ZrTaGaC (P-6m2) | PET-OMat-S (machine-learned potential) | V/N: 15.7 A^3/atom
tetragonal Sr2Cr3As2O2 (I4/mmm, #139), non-spin-polarized | PBEsol | cell parameter a: 3.780 Å | density: 6.122 g/cm^3 | average nearest-neighbor distance ⟨d_NN⟩: 2.281 Å; vs measured: Sr2Cr3As2O2 (I4/mmm): a = 3.999, c = 18.715 Å (4 K, neutron powder diffraction)